DFT results

We ran r²SCAN on Ca4O5Sr (#87) and found that its magnetic moment per atom is 0.00 μB/atom.
We ran r²SCAN on AlCd4InMg10Se16Tl2 (#6) and found that its modulus of rigidity (G) is 17 GPa and its elastic modulus is 46 GPa.
When the CoPW (210) surface (#62) is calculated with RPBE (remark: on (210), next to Co and W), the dissociative adsorption barrier of gas-phase N2 (RPBE) is 1.45 eV, the ΔE‡(N2* dissociation, RPBE) is 2.00 eV, the N2 dissociation TS energy (RPBE) is 1.45 eV and the RPBE energy of N2 fragments coadsorbed on neighboring sites is 0.81 eV.
We ran the study of a defect in HSE06 (with r²SCAN+rVV10's lattice and size correction) on B on C's site in 4H-SiC (P63mc) and found that its HSE06 donor charge transition level below the conduction band minimum is 2.98 eV, its defect acceptor ionization energy E_A − E_V calculated with HSE06 is 0.63 eV and its HSE06 energy separation between the deepest defect level and the nearest band edge is 0.63 eV.
We ran r²SCAN on the Ag8BeCa3O48V16 (101) surface (#1) and found that its E_surf is 0.52 J m-2.
When the (112) surface of ZrTe (I41md) is calculated with r²SCAN+rVV10, the E_surf is 1.31 J m-2.
We ran r²SCANh on O18Sr11Ta3 (#15) and found that its crystal density is 6.04 g cm⁻³ and its ΔE vs. competing phases is 38 meV/atom.
When Mg31O40RuZn8 (#65) is calculated with r²SCAN, the modulus of rigidity (G) is 119 GPa and the elastic modulus is 290 GPa.
When Cu4LiSb (#216) is calculated with r²SCAN, the modulus of rigidity (G) is 59 GPa and the elastic modulus is 148 GPa.
When LuO3Pr perovskite is calculated with r²SCAN+rVV10, the conduction-band density of states effective mass is 3.74 m0, the m*_DOS,h is 3.10 m0, the minimum energy separation to the next conduction band for states near the CBM is 0.00 eV, the lightest principal electron mass is 1.19 m0, the heaviest principal electron mass is 3.36 m0 and the absolute CBM offset between spin channels is 0.00 eV.
When MgCd4Se5 (I-4) is calculated with the study of doping limits (r²SCAN+rVV10, against HSE06's band edges), the n-type doping limit below the conduction band minimum is -0.67 eV, the p-type doping limit above the VBM is 0.05 eV and the minimum of the electron and hole doping limits is -0.67 eV.
When Si9Sn (#12) is calculated with the study of doping limits (r²SCAN, against HSE06's band edges), the p-type doping limit above the VBM is -0.68 eV and the n-type doping limit below the conduction band minimum is -0.82 eV.
We ran HSE06 on K3Nb2O9Ta (#35) and found that its V/N is 12.8 A^3/atom.
We ran r²SCAN on Al4Cu3PS6 (#146) and found that its V/N is 18.6 A^3/atom.
When MgCdPtO4 (P4122) is calculated with the study of doping limits (r²SCAN, against HSE06's band edges), the p-type doping limit above the VBM is 0.90 eV, the n-type doping limit below the conduction band minimum is 0.97 eV and the minimum of the electron and hole doping limits is 0.90 eV.
When Al2F9In3 (#176) is calculated with HSE06, the computed smallest direct gap is 4.88 eV.
We ran PBE0 on BiCs4F12Pb2Tl (#2) and found that its computed smallest direct gap is 4.64 eV, its computed band gap with SOC is 3.79 eV, its crystal density is 5.68 g cm⁻³ and its ΔE vs. competing phases is 15 meV/atom.
When CoFeGa6 (#65) is calculated with PBEsol, the modulus of rigidity (G) is 68 GPa and the elastic modulus is 170 GPa.
When AtCdCu16Ga15S15Se16 (#1) is calculated with r²SCANh, the ΔE vs. competing phases is 24 meV/atom.
When Ba4MgO12Te2Zn (#166) is calculated with r²SCAN+rVV10, the crystal density is 6.76 g cm⁻³, the ΔE vs. competing phases is 0 meV/atom and the cohesive energy is 5.03 eV atom⁻¹.
We ran r²SCAN on Lu2NiSn6 (Cmmm) and found that its crystal density is 8.83 g cm⁻³, its ΔE vs. competing phases is 0 meV/atom, its cohesive energy is 4.01 eV atom⁻¹ and its DOS at the Fermi level is 0.32 per eV per atom.
When the O7TeV2 (010) surface (#29) is calculated with r²SCAN, the E_surf is 0.09 J m-2.
We ran r²SCAN+U on Ba2Ti13O22 (Cc) and found that its modulus of rigidity (G) is 81 GPa and its elastic modulus is 207 GPa.
We ran r²SCAN+D4 on Bi2S3 (R-3m) and found that its bulk elastic modulus is 32 GPa. As measured, Bi2S3 (Pnma) has a bulk modulus of 36.6 GPa (pressure-volume equation of state).
When LaSi2 (#212) is calculated with r²SCAN, the crystal density is 4.86 g cm⁻³, the ΔE vs. competing phases is 205 meV/atom, the cohesive energy is 4.92 eV atom⁻¹ and the DOS at the Fermi level is 0.80 per eV per atom. Experiment gives LaSi2 (tetragonal, ThSi2 type, I41/amd) a density of 5 g/cm³.
When the Ga2Ru4SnZn (112) surface (#123) is calculated with r²SCAN (remark: on (112), O next to Ga and Ru, H to Ru and Zn), the r2SCAN energy of H2O fragments coadsorbed on neighboring sites is -0.89 eV.
We ran r²SCAN on Co2GeMn (#63) (without spin polarization) and found that its formation energy is 0.29 eV atom⁻¹. When Co2GeMn (Fm-3m) is measured, the formation enthalpy is -0.328 eV per atom (give or take 0.031, at 298 K, by direct synthesis calorimetry).
When BaBe4CaN4 (#125) is calculated with r²SCAN, the formation energy is -1.21 eV atom⁻¹.
When the CMo3P (130) surface (#63) is calculated with r²SCAN, the WF is 4.32 eV.
When AcAsS (#62) is calculated with r²SCAN, the modulus of rigidity (G) is 42 GPa and the elastic modulus is 105 GPa.
When the InN2Ti3 (10-10) surface (#194) is calculated with r²SCAN, the WF is 3.56 eV.
When AlCo4Fe6Mn (#51) is calculated with r²SCAN, the modulus of rigidity (G) is 106 GPa and the elastic modulus is 264 GPa.